DFT results

Ta-Re-Mn compound Ta2ReMn (Fm-3m, #225) by r2SCAN+rVV10 → E_form -0.30 eV atom⁻¹
lead magnesium sulfide (Pb3MgS4) (I-43m, #217) by r2SCAN → E_form -0.86 eV atom⁻¹
BiMnPtO5 (Pbam) by r2SCAN → E_form -1.33 eV atom⁻¹
trifluorosulfonium tetrafluoroborate ((SF3)(BF4)) (I23, #197) by HSE06+D3 → E_form -2.29 eV atom⁻¹ [experiment: (SF3)(BF4) (phase not stated): formation enthalpy -2025 kJ/mol (298 K)]
GaIn2SiS3 (P-3m1, #164) by HSE06+D3 → E_form -0.56 eV atom⁻¹
Co2Fe19Ta19Zr2Sr8Sb21S8 (P3m1, #156) by r2SCAN → E_form -0.67 eV atom⁻¹
Mn-Co compound Mn2Co (I4/mmm, #139) by r2SCAN → E_form -0.23 eV atom⁻¹
AlLiSiS4 (I222, #23) by r2SCAN → E_form -1.10 eV atom⁻¹
yttrium tin boride (Y3SnB) (Pm-3m, #221) by PBEsol → E_form -0.54 eV atom⁻¹
yttrium zirconium nitride (YZr2N3) (P-3m1, #164) by PBEsol → E_form -1.90 eV atom⁻¹
aluminum perrhenate (AlRe3O12) (R3m, #160) by r2SCANh → E_form -1.89 eV atom⁻¹
barium copper scandium sulfide (BaCuScS3) (Cmcm, #63) by r2SCAN → E_form -1.90 eV atom⁻¹
SrTiB2O6 (R-3, #148) by r2SCAN → E_form -3.05 eV atom⁻¹
VNbB2C (R3m, #160) by PBEsol → E_form -0.66 eV atom⁻¹
Y-Au-Al compound Y2Au3Al5 (Ibam, #72) by r2SCAN → E_form -0.73 eV atom⁻¹
Ga6N5 (P3m1) by r2SCAN → E_form -0.49 eV atom⁻¹
ordered Hf0.5Ti0.5O2 (Pbcn, #60) by r2SCAN → E_form -3.51 eV atom⁻¹ [experiment: HfTiO4 (orthorhombic alpha-PbO2 type, disordered, Pbcn): formation enthalpy -2034 kJ/mol, or -3.513 eV/atom (powder, 298 K, oxide-melt solution calorimetry with tabulated oxide enthalpies)]
cesium zinc phosphide (Cs4ZnP2) (R-3m, #166) by HSE06 → E_form -0.41 eV atom⁻¹
La-Rh-Pd-Sn compound LaRhPdSn2 (P2_1/m, #11) by r2SCAN → E_form -0.85 eV atom⁻¹
barium pernitride (BaN2) (Pbcn, #60) by r2SCAN → E_form -0.57 eV atom⁻¹ [experiment: BaN2 (C2/c): formation enthalpy -41 kcal/mol (298 K)]
mercury titanium oxide (HgTi2O5) (P-1, #2) by r2SCANh → E_form -2.61 eV atom⁻¹
HfGeC6 (P6_3mc, #186) by r2SCAN → E_form 0.82 eV atom⁻¹
calcium copper tantalum oxide (Ca2CuTaO6) (P2_1/c, #14) by r2SCAN+U → E_form -2.69 eV atom⁻¹
Be2SiS4 (P-42m) by r2SCAN+rVV10 → E_form -1.01 eV atom⁻¹